DFT results

* CeCu2Si2 (space group I4/mmm): PBEsol lattice parameter a 4.032 Å, c lattice constant 9.702 Å, density 6.809 g cm⁻³, mean nearest-neighbour distance 2.507 Å; vs observed: a = 4.102, c = 9.925 Å (ThCr2Si2 type, polycrystal, annealed sample, <200 ppm Fe, X-ray Guinier powder)
* PbGeSi (space group P$\bar{3}$m1, no. 164), +1.2% biaxial strain in the (0001) plane: r2SCAN lattice parameter a 3.836 Å, c lattice constant 12.55 Å, density 6.395 g cm⁻³, mean nearest-neighbour distance 2.517 Å, minimum first-shell distance around Pb 2.827 Å, first-shell Pb bond distance (max.) 2.827 Å
* Y3PdNiCuAl3 (space group P-6): r2SCAN lattice parameter a 7.011 Å, c lattice constant 4.019 Å, density 5.594 g cm⁻³, mean nearest-neighbour distance 2.715 Å
* Mn$_{2}$Co$_{3}$Si (space group Cmmm, no. 65), +3% biaxial strain in the (001) plane: PBEsol lattice parameter a 4.065 Å, unit cell dimension b 12.27 Å, c lattice constant 5.396 Å, density 7.768 g cm⁻³, mean nearest-neighbour distance 2.413 Å, minimum first-shell distance around Mn 2.433 Å
* rock-salt RbF (space group Fm$\bar{3}$m, no. 225): PBEsol lattice parameter a 5.609 Å, density 3.932 g cm⁻³, mean nearest-neighbour distance 2.805 Å, minimum first-shell distance around Rb 2.805 Å, first-shell Rb bond distance (max.) 2.805 Å; vs observed: a = 5.652 Å (fcc, 298 K), density = 3.843 g/cm³ (rock salt, polycrystal)
* CsPbBr3 (space group P4/mbm): HSE06 lattice parameter a 8.272 Å, c lattice constant 6.034 Å, density 4.663 g cm⁻³, mean nearest-neighbour distance 3.158 Å, minimum first-shell distance around Cs 3.747 Å, first-shell Cs bond distance (max.) 4.136 Å; vs observed: CsPbBr3 (orthorhombic, Pnma): density = 4.87 g/cm³ (300 K)
* Sn$_{5}$S$_{2}$SeTe$_{2}$ (space group R$\bar{3}$m, no. 166), -0.8% biaxial strain in the (0001) plane: r2SCAN lattice parameter a 4.270 Å, c lattice constant 52.78 Å, density 5.930 g cm⁻³, mean nearest-neighbour distance 2.996 Å, minimum first-shell distance around Sn 2.928 Å, first-shell Sn bond distance (max.) 3.144 Å
* Cs$_{2}$CaCd$_{2}$S$_{4}$ (space group C2/m, no. 12): r2SCAN lattice parameter a 16.05 Å, unit cell dimension b 4.237 Å, c lattice constant 8.143 Å, density 4.150 g cm⁻³, mean nearest-neighbour distance 2.787 Å, cell angle beta (conventional cell) 107.8 deg
* NbPd2 (space group Immm): r2SCAN lattice parameter a 2.832 Å, unit cell dimension b 3.924 Å, c lattice constant 8.413 Å, density 10.86 g cm⁻³, mean nearest-neighbour distance 2.795 Å, minimum first-shell distance around Nb 2.795 Å
* CeY$_{3}$Rh$_{4}$P$_{4}$ (space group C2, no. 5): r2SCAN lattice parameter a 5.593 Å, unit cell dimension b 14.30 Å, c lattice constant 5.593 Å, density 6.996 g cm⁻³, mean nearest-neighbour distance 2.554 Å, cell angle beta (conventional cell) 90.22 deg
* CaMnF6 (space group R-3): r2SCAN lattice parameter a 5.142 Å, c lattice constant 14.27 Å, density 3.187 g cm⁻³, mean nearest-neighbour distance 1.869 Å, d$_{min}$(Mn–any atom) 1.811 Å; vs observed: a = 5.21, c = 14.13 Å (LiSbF6 type), density = 3.07 g/cm³ (LiSbF6 type, powder, X-ray density)
* TlCdCrBr$_{6}$ (space group P312, no. 149): PBEsol lattice parameter a 6.837 Å, c lattice constant 7.016 Å, density 4.958 g cm⁻³, mean nearest-neighbour distance 2.606 Å
* Er3Gd2Sn2P (space group Amm2): PBE+U lattice parameter a 6.379 Å, unit cell dimension b 15.28 Å, c lattice constant 8.732 Å
* C$_{2}$H$_{6}$N$_{10}$S$_{2}$ (space group P$\bar{1}$, no. 2): HSE06+D3 lattice parameter a 5.441 Å, unit cell dimension b 5.824 Å, c lattice constant 7.137 Å, density 1.819 g cm⁻³, mean nearest-neighbour distance 1.249 Å, minimum first-shell distance around C 1.327 Å
* In$_{5}$GaP$_{2}$As$_{4}$ (space group P4mm, no. 99), at 3 GPa: r2SCAN lattice parameter a 3.904 Å, c lattice constant 16.48 Å, density 6.649 g cm⁻³, mean nearest-neighbour distance 2.677 Å, minimum first-shell distance around P 2.646 Å, first-shell P bond distance (max.) 2.760 Å
* Y$_{2}$Co$_{3}$RhB$_{4}$C$_{2}$ (space group C222, no. 21): r2SCAN lattice parameter a 5.043 Å, unit cell dimension b 10.39 Å, c lattice constant 5.044 Å, density 6.595 g cm⁻³, mean nearest-neighbour distance 1.869 Å
* FeMn (space group Pmma, no. 51): r2SCAN (remark: doubtful) lattice parameter a 3.889 Å, unit cell dimension b 2.456 Å, c lattice constant 4.237 Å, density 9.091 g cm⁻³, mean nearest-neighbour distance 2.400 Å, d$_{min}$(Fe–any atom) 2.400 Å
* CaZnOS (space group P6$_{3}$mc, no. 186): PBEsol lattice parameter a 3.731 Å, c lattice constant 11.27 Å, density 3.752 g cm⁻³, mean nearest-neighbour distance 2.103 Å; vs observed: a = 3.757 Å (hexagonal), density = 3.66 g/cm³ (hexagonal, calculated from lattice parameters)
* C$_{8}$H$_{26}$Al$_{2}$N$_{4}$ (space group P$\bar{1}$, no. 2): HSE06+D3 lattice parameter a 6.066 Å, unit cell dimension b 6.828 Å, c lattice constant 8.564 Å, density 1.166 g cm⁻³, mean nearest-neighbour distance 1.180 Å, minimum first-shell distance around C 1.090 Å
* Zr2GeC MAX phase (space group P63/mmc): r2SCAN lattice parameter a 3.342 Å, c lattice constant 13.69 Å, density 6.696 g cm⁻³, mean nearest-neighbour distance 2.456 Å, minimum first-shell distance around C 2.312 Å, first-shell C bond distance (max.) 2.312 Å
* cubic Pb2MnWO6 (lead manganese tungstate) (space group Fm-3m, #225): r2SCAN lattice parameter a 8.094 Å, density 9.385 g cm⁻³, mean nearest-neighbour distance 2.133 Å
* SOCl$_{2}$ (space group P2$_{1}$/c, no. 14), at 1 GPa: HSE06+D3 lattice parameter a 8.690 Å, unit cell dimension b 5.731 Å, c lattice constant 7.474 Å, density 2.156 g cm⁻³, mean nearest-neighbour distance 1.743 Å, minimum first-shell distance around O 1.430 Å
* HfTa$_{2}$C (space group Cmmm, no. 65): r2SCAN lattice parameter a 4.793 Å, unit cell dimension b 8.667 Å, c lattice constant 3.085 Å, density 14.31 g cm⁻³, mean nearest-neighbour distance 2.205 Å, minimum first-shell distance around Ta 2.141 Å
* Ag$_{2}$ZnBr$_{2}$I$_{2}$ (space group P1, no. 1): PBEsol lattice parameter a 5.898 Å, unit cell dimension b 6.075 Å, c lattice constant 7.329 Å, density 5.280 g cm⁻³, mean nearest-neighbour distance 2.547 Å
* C$_{16}$H$_{12}$N$_{2}$O$_{8}$PtS$_{4}$ (space group P$\bar{1}$, no. 2), at 8 GPa: r2SCAN+D3(BJ) lattice parameter a 7.192 Å, unit cell dimension b 7.165 Å, c lattice constant 8.732 Å, density 2.972 g cm⁻³, mean nearest-neighbour distance 1.213 Å, minimum first-shell distance around Pt 2.265 Å; vs observed: C16H12N2O8PtS4 (P-1): a = 7.701, b = 8.451, c = 8.682 Å (173 K, X-ray diffraction, on the paper's own axes)
* InGa$_{3}$Al$_{4}$As$_{8}$ (space group C2, no. 5): HSE06 lattice parameter a 11.45 Å, unit cell dimension b 11.46 Å, c lattice constant 8.101 Å, density 4.549 g cm⁻³, mean nearest-neighbour distance 2.467 Å, cell angle beta (conventional cell) 134.9 deg
* Cr$_{5}$Ga$_{2}$C$_{3}$ (space group R$\bar{3}$m, no. 166), at 8 GPa: r2SCAN lattice parameter a 2.834 Å, c lattice constant 43.73 Å, density 7.132 g cm⁻³, mean nearest-neighbour distance 2.071 Å, minimum first-shell distance around C 1.918 Å, first-shell C bond distance (max.) 2.033 Å
* Au8Ag (space group I4/mmm): r2SCAN (remark: doubtful: the k-mesh, or the interpolation on it, may be too coarse) lattice parameter a 10.48 Å, c lattice constant 2.898 Å, mean nearest-neighbour distance 2.854 Å, minimum first-shell distance around Au 2.852 Å, first-shell Au bond distance (max.) 2.898 Å
* LuGaSn$_{2}$ (space group P4/nmm, no. 129): r2SCAN lattice parameter a 4.388 Å, c lattice constant 9.481 Å, density 8.770 g cm⁻³, mean nearest-neighbour distance 3.026 Å
* BaPb$_{3}$ (space group R$\bar{3}$m, no. 166), +1.6% biaxial strain in the (0001) plane: r2SCAN lattice parameter a 7.541 Å, c lattice constant 25.57 Å, density 9.008 g cm⁻³, mean nearest-neighbour distance 3.394 Å, minimum first-shell distance around Pb 3.201 Å, first-shell Pb bond distance (max.) 4.340 Å; vs observed: unstrained BaPb3 (Mg3In type, R-3m): density = 9.62 g/cm³ (single crystal, X-ray density, single-crystal X-ray diffraction); unstrained BaPb3 (hR9, R-3m): a = 7.287, c = 25.77 Å
* Mg$_{2}$Sn$_{5}$S$_{5}$Se$_{2}$ (space group R3m, no. 160): r2SCAN lattice parameter a 4.023 Å, c lattice constant 70.18 Å, density 4.865 g cm⁻³, mean nearest-neighbour distance 2.832 Å, minimum first-shell distance around Sn 2.883 Å, first-shell Sn bond distance (max.) 2.967 Å
* thiourea (CH$_{4}$N$_{2}$S) (space group Pnma, no. 62), +2.4% uniaxial strain along [001]: HSE06+D3 lattice parameter a 7.369 Å, unit cell dimension b 8.533 Å, density 1.432 g cm⁻³, mean nearest-neighbour distance 1.139 Å, minimum first-shell distance around S 1.705 Å, first-shell S bond distance (max.) 1.705 Å; vs observed: CH4N2S (Pnma): a = 7.657, b = 8.588, c = 5.485 Å (diffraction, on the paper's own axes)